Na3MnNbO5 (P-1, No. 2); r²SCAN+U; formation enthalpy: -2.38 eV atom⁻¹
Ni2Be2As (P-3m1, No. 164); PBE; formation enthalpy: -0.10 eV atom⁻¹
Li4Ni2GaGe2 (P3m1, No. 156); r²SCAN; formation enthalpy: -0.36 eV atom⁻¹
Cs2KAuO2 (P4_2/mnm, No. 136); r²SCAN+rVV10; formation enthalpy: -1.15 eV atom⁻¹
K3Sc3Zr2O10 (Ama2); r²SCAN+rVV10; formation enthalpy: -3.32 eV atom⁻¹
GaNbO4 (C2/m, No. 12); r²SCAN; formation enthalpy: -2.57 eV atom⁻¹
Ca3WO6 (P-31c, No. 163); r²SCAN+U; formation enthalpy: -3.03 eV atom⁻¹ [experimental value: Ca3WO6 (P21/c): formation enthalpy = -2930.5 kJ/mol (298 K)]
LaRh2B (Cmcm, No. 63); r²SCAN; formation enthalpy: -0.76 eV atom⁻¹
Eu2TeF2 (I4/mmm); r²SCAN; formation enthalpy: -3.24 eV atom⁻¹
CsAgCl2 (I-42d); r²SCAN; formation enthalpy: -1.43 eV atom⁻¹
CsAgF4 (I4/mcm); r²SCAN; formation enthalpy: -1.91 eV atom⁻¹
LuAlO3 (P6_3/mmc, No. 194); HSE06; formation enthalpy: -3.36 eV atom⁻¹
BaNiF4 (Cmc2_1, No. 36); PBE; formation enthalpy: -2.81 eV atom⁻¹
TiNbVMo (F-43m); PBE; formation enthalpy: -0.01 eV atom⁻¹
(C2H3N)(CNI) (R3m); r²SCAN+D4; formation enthalpy: 0.20 eV atom⁻¹
PoO2 (P-3m1); r²SCAN+D4; formation enthalpy: -0.78 eV atom⁻¹ [experimental value: PoO2 (Fm-3m): formation enthalpy = -60 kcal/mol (298 K)]
La2CuFeO6 (R-3, No. 148); r²SCAN; formation enthalpy: -2.55 eV atom⁻¹
LuW5B4 (Pmmm); r²SCAN; formation enthalpy: -0.39 eV atom⁻¹
Y7Au2Te2 (Imm2); PBE; formation enthalpy: -0.87 eV atom⁻¹
cubic Li3Bi (Fm-3m); HSE06; formation enthalpy: -0.63 eV atom⁻¹ [experimental value: formation enthalpy = -232.3 kJ/mol]
NaV2Cl6 (R3, No. 146); r²SCAN+U; formation enthalpy: -1.59 eV atom⁻¹
Sn4SCl6 (Imm2, No. 44); HSEsol; formation enthalpy: -0.91 eV atom⁻¹
Co5B2P (I4/mcm, No. 140); PBEsol; formation enthalpy: -0.44 eV atom⁻¹
LiCoVF7 (P-1, No. 2); r²SCAN+U; formation enthalpy: -2.85 eV atom⁻¹
BaSO4 (F-43m, No. 216); PBE; formation enthalpy: -2.10 eV atom⁻¹ [experimental value: BaSO4 (barite, Pnma): formation enthalpy = -1473 kJ/mol (298 K)]
Ca3Fe2O5Br2 (Imm2, No. 44); r²SCAN+rVV10; formation enthalpy: -2.42 eV atom⁻¹
LiBeN (P2_13, No. 198); r²SCAN; formation enthalpy: -0.95 eV atom⁻¹
RuTe2 (Pa-3, No. 205); r²SCAN+rVV10; formation enthalpy: -0.41 eV atom⁻¹ [experimental value: formation enthalpy = -121.1 kJ/mol, or -0.4184 eV/atom (powder, 298.15 K, Knudsen effusion mass spectrometry at 860-1030 K)]
β-BiI (C2/m, No. 12); r²SCAN+D3; formation enthalpy: -0.33 eV atom⁻¹ [experimental value: formation enthalpy = -13.33 kcal/mol (298 K)]
SrZrF5 (C2/c, No. 15); r²SCAN; formation enthalpy: -3.88 eV atom⁻¹
SrSiOS2 (P2_1/c, No. 14); r²SCAN; formation enthalpy: -2.15 eV atom⁻¹
BaMn2F6 (C2/m, No. 12); r²SCAN+U; formation enthalpy: -3.34 eV atom⁻¹